Calculated properties

DFT (PBEsol) run on ZnV2O6 in Amm2, (110) surface, 7.4 Å film finished: E_surf = 0.31 J m-2
BLYP run on ZrMoSi in Pnma (remark: doubtful: it includes the strain energy of another functional's geometry) finished: E_f = -0.55 eV atom⁻¹
DFT (r2SCAN) run on tetragonal Nb3B2 in #127 finished: D(E) averaged from about 0.4 eV below to about 0.4 eV above EF = 0.292 states/eV per atom
DFT (r2SCAN) run on Sr2Cu2ZnO2Se2 in I4/mmm finished: a-axis length = 4.051 Å, lattice parameter c = 18.44 Å; vs observed: a = 4.065, c = 18.375 Å (powder neutron diffraction)
DFT-LDA run on monoclinic Y6P5As in #12 finished: D(E) averaged from about 0.4 eV below to about 0.4 eV above EF = 0.113 states/eV per atom
hybrid DFT (HSE06) run on CaCoPdGe2 in I-4m2 (remark: doubtful: it includes the strain energy of another functional's geometry) finished: E_f = -0.58 eV atom⁻¹
DFT (r2SCAN) run on orthorhombic Ca7Sn2GeN2 in #65, neutral Va_Ca defect (site 2 of 4), 24-atom supercell finished: average outward breathing displacement of the defect's nearest neighbours = 0.217 Å, maximum change in position of a host atom = 0.263 Å
DFT-LDA run on In5GaPSb5 in Cm, Cd substituting for In (site 1 of 5), 1 in 15 (remark: doubtful: it includes the strain energy of another functional's geometry) finished: substitutional energy = 0.42 eV
DFT (PBEsol) run on tetragonal MgTl2SnTe4 in #121, neutral Va_Sn defect, pure-element reservoirs, 32-atom supercell finished: formation energy = 2.22 eV
DFT (PBEsol) run on pyrochlore Eu2Sn2O7, neutral Va_O defect (next to 4 Eu), 44-atom supercell finished: D(E) averaged from about 0.4 eV below to about 0.4 eV above EF = 0.974 states/eV per atom, spin polarisation of the electronic states near the Fermi level = 100 %, net spin magnetisation per cell = 50 μB, highest spin magnetic moment among all atomic sites = 6.188 μB
AM05 run on orthorhombic KSrNb2O6 in #65 finished: D(E) averaged from about 0.4 eV below to about 0.4 eV above EF = 0.178 states/eV per atom
PET-OMat-S (machine-learned potential) run on hexagonal LaScNi4 in #191 finished: atomic volume = 16.9 Å3/atom